Calculated properties

Within rev-vdW-DF2, a 2D form of 1T-tantalum disulfide [P-3m1, No. 164] (2-layer-thick film) is found to have a work function φ of 5.3 eV. As measured, TaS2 (P-3m1) has a work function of 5.2 eV.

A 2D form of 1T-hafnium diselenide [P-3m1, No. 164] (1L nanosheet) was studied in HSE06, where its calculated min. direct gap equals 2.252 eV. As measured, bulk HfSe2 (1T, P-3m1) has a smallest direct gap of 2.02 eV (reflectivity).

Na5Li3O4 [P-43m, No. 215] was studied in MACE-MPA-0 (machine-learned potential), where its formation energy equals -1.4 eV atom⁻¹.

the BaLa2Cl8 (100) surface [C2/m, No. 12] (4.2 Å slab) was studied in MACE-MPA-0 (machine-learned potential), where its surface energy per unit area equals 0.2 J m-2.

the HfSiC2 (11-20) surface [R3m, No. 160] (9.8 Å slab) was studied in r2SCAN, where its surface energy per unit area equals 1.5 J m-2.

Within HSE06, the Ca3CdO4 (110) surface [P4/mmm, No. 123] (11.9 Å slab) is found to have an E_vac − E_VBM of 4.9 eV.

A neutral Si monovacancy in SiGe2N4 [I-42d, No. 122] (28 atoms/cell) was studied in r2SCAN, where its net spin magnetization integrated over the cell equals 4 μ_B.

Sb substituting for Se (next to 2 Hf and 1 Zr) in Hf2ZrSe4Te2 [C2/m] (12.5% Sb) was studied in PBE+D3(BJ), where its cell parameter a equals 14.28 Å, its b-axis length equals 3.759 Å, its length of lattice vector c equals 9.019 Å, its mean dopant-site bond length (CN = 3) equals 2.884 Å and its change in average atomic volume equals -0.640 %.

Within PBE0@PBE, the zinc-blende SiGe (110) surface [F-43m, No. 216] (4.0 Å film with H-terminated surfaces) is found to have a conduction band minimum below the vacuum level of 2.2 eV.

Within r2SCAN, CsCl-type TaW is found to have a N(E) within ~0.4 eV of EF of 0.665 states/eV per atom, an orientationally averaged unscreened plasma frequency of 8.238 eV and a directionally averaged resistivity–mean free path product of 6.098 10⁻¹⁶ Ω m².

The (001) surface of HfOS [P213] (11.3 Å film) was studied in PBEsol, where its E_vac − E_VBM equals 5.1 eV.

Within PBE0, the (11-20) surface of MgInAlO4 [R3m] (5.0 Å film) is found to have a calculated min. direct gap of 3.832 eV.

Within MACE-MPA-0+D3(BJ) (machine-learned potential), hafnium titanate [P21, No. 4] is found to have a mean atomic volume of 11 Å³ per atom.

Within PBEsol, Li3GaAlInO6 [Cm, No. 8] is found to have an electron effective mass of 0.44 mₑ.

Within revPBE, the Ga3PAs2 (100) surface [Imm2, No. 44] (8.0 Å slab) (remark: doubtful: it includes the strain energy of another functional's geometry) is found to have a surface energy per unit area of 0.5 J m-2.

Within PBE+D3, the (0001) surface of beta-Ge3N4 [P63/m] (7.8 Å film) (remark: doubtful: it includes the strain energy of another functional's geometry) is found to have a surface energy per unit area of 2.1 J m-2.